Compound	Space group	System	Theory	Remark	Result	experiment
orthorhombic calcium titanium trioxide	Pnma	-	r2SCAN meta-GGA	-	calculated least direct gap 2.83 eV	smallest direct gap = 3.5 eV (orthorhombic perovskite, Gamma-Gamma, approximate)
CaNi$_{2}$Si$_{2}$ (103) surface	I4/mmm	spin-unpolarized	r2SCAN meta-GGA	-	work function 3.84 eV	-
In31RuO32	I4mm	-	r2SCAN meta-GGA	-	bulk modulus 97 GPa	-
RbCaAs	P4/nmm	-	r2SCAN meta-GGA	-	shear modulus 12 GPa; Young's modulus 30 GPa	-
thortveitite (scandium pyrosilicate)	C2/m	-	r2SCAN+rVV10	-	volume 11.4 Å³/atom	volume = 11.47 Å³/atom (diffraction)
GaOSc$_{3}$	Pm$\bar{3}$m	-	r2SCAN meta-GGA	-	net moment 0.00 μB/atom	-
BeN$_{4}$Si$_{2}$Zn	I$\bar{4}$	-	r2SCAN meta-GGA	-	elongation of the equilibrium shape 1.03; flatness of the equilibrium shape 1; share of the equilibrium shape on its main form of face 62 %; mean surface energy of the equilibrium shape 2.50 J/m²; formation energy of a 5 nm particle -0.942 eV per atom; sphericity of the equilibrium shape 0.913	-
HfN$_{4}$Ti$_{4}$ (31$\bar{2}$) surface	C2/m	-	RPBE	on (31−2), nearest to Ti	barrier to splitting gaseous N2 in RPBE 0.02 eV	-